First-principles data

[HSE06@PBE] ordered Mg0.25Cd0.75Te in P3m1, no. 156, +2% axial strain in the [11-20] direction: computed min. direct gap = 1.557 eV
[DFT (LDA)] Cr3SnO8 in C2/m, +2.25% biaxial strain in the (001) plane, other dimensions held (remark: doubtful: the average over energy may be far from the value at the Fermi level itself, and can even change the other way): spin polarization P close to the Fermi level = 91.75 %
[DFT-r2SCAN] SnReS4 in P2/m: computed band gap = 0.0 eV
[HSE06@PBE] B1 RbI, under an applied pressure of 0.5 GPa: computed band gap = 4.8 eV; vs measured: RbI (Fm-3m) at ambient pressure: optical gap 5.7 eV (lowest absorption peak)